compound & symmetry & case & method & remark & result & expt. \\
\hline
hcp Tb & P63/mmc & - & optB86b-vdW & 4f moments left out & net magnetic moment 0.0 μB/atom & saturation moment per atom 9.25 μB \\
X2-yttrium orthosilicate & C2/c & - & revPBE+D3 & of the electrons alone, at long wavelengths & refractive index 1.87; birefringence 0.0300 & refractive index 1.8 (monoclinic C, single crystal) \\
cesium silver bismuth bromide & Fm$\bar{3}$m & geometry: r2SCAN-rVV10 & CAM-B3LYP & - & calculated least direct gap 5.74 eV & Cs2AgBiBr6 (Fm-3m): smallest direct gap 2.5 eV (film, optical absorption) \\
orthorhombic bismuth tantalate & - & single point on the r2SCAN geometry & r2SCAN with independent particles and HSE06's gap, at 589 nm & - & refractive index 2.29; birefringence 0.0375 & - \\
GdPt2 & Fd-3m & - & r2SCAN+D3 & - & spin moment of Gd 7.10 μB & - \\
Sc$_3$CrO$_6$ & R$\bar{3}$ & - & r2SCAN+U & the highest polar mode's & TO phonon at Γ 635 cm⁻¹ & - \\
langbeinite thallium cadmium sulfate & - & - & optB86b-vdW & - & lattice constant a 10.346 Å & a = 10.421 Å (295 K, diffraction) \\
K$_3$B$_6$O$_{10}$Br & R3m & single point on the r2SCAN geometry & HSE & - & calculated band gap 6.6 eV & - \\
CsGdZnTe$_3$ & Cmcm & - & r2SCANh & in its own antiferromagnetic order & net magnetic moment 0.0 μB/atom & - \\
cesium antimony bromide & P$\bar{3}$m1 & - & rVV10 & - & volume 37 Å³/atom & volume 37.80 Å³/atom (diffraction) \\
KSb$_5$S$_8$ & Pc & geometry: r2SCAN-rVV10 & r2SCAN0 & - & calculated band gap 3.0 eV & optical gap 1.82 eV (crystalline) \\
BaMgF4 & Cmc21 & - & r2SCAN+rVV10, Reuss's bound, as under hydrostatic pressure & - & bulk modulus 57 GPa & bulk modulus 60.65 GPa (orthorhombic, 293 K, adiabatic, Hill average of single-crystal constants, ultrasonic pulse) \\
Cs$_2$MgSn$_3$Se$_8$ & P2$_1$2$_1$2$_1$ & - & DFT-LDA & - & lattice constant a 7.741 Å; lattice constant b 12.235 Å; lattice constant c 18.088 Å & a = 7.905, b = 12.766, c = 18.474 Å (293 K, diffraction, on the paper's own axes) \\
barium azide & P2$_1$/m & - & PBE+D3 & - & static dielectric constant 8 & static permittivity 7.7 \\
Rb$_4$Ge(P$_2$Se$_6$)$_2$ & Pca2$_1$ & - & BLYP & it relaxed far from the starting structure & volume 38 Å³/atom & volume 30.18 Å³/atom (293 K, diffraction) \\
Hg$_3$AsS$_4$Br & P6$_3$mc & - & AM05 & - & lattice constant a 7.442 Å; lattice constant c 10.073 Å & a = 7.437, c = 9.347 Å (single crystal, 293 K, single-crystal X-ray diffraction) \\
cubic gallium antimonide & - & - & r²SCAN & - & volume 29 Å³/atom & - \\
alpha-cesium chloride & - & geometry: r2SCAN-rVV10 & DD-RSH-CAM with spin-orbit coupling & - & calculated band gap 8.6 eV & band gap 8.2 eV \\
cesium tin iodide & Pnma & - & AM05 & it relaxed far from the starting structure & formation energy -0.9 eV/atom & - \\
CuSiO$_3$·H$_2$O & R$\bar{3}$ & - & r2SCANh & - & calculated band gap 3.4 eV & band gap 3.8 eV (rhombohedral dioptase, hexahydrate, powder, 300 K, UV-VIS reflectance) \\
nickel chromite & Fd$\bar{3}$m & - & revPBE & - & net magnetic moment 0.6 μB/atom & saturation moment per atom 0.0471 μB (spinel) \\
InPS$_4$ & I$\bar{4}$ & single point on the r2SCAN geometry & G₀W₀@r2SCAN & - & calculated band gap 4.0 eV & band gap 3.44 eV \\
cadmium chromium selenide spinel & - & - & PBE0 & - & lattice constant a 10.805 Å & a = 10.745 Å (spinel) \\
Cs$_3$Nb$_2$AsSe$_{11}$ & Cc & - & revTPSS & - & calculated band gap 1.3 eV & - \\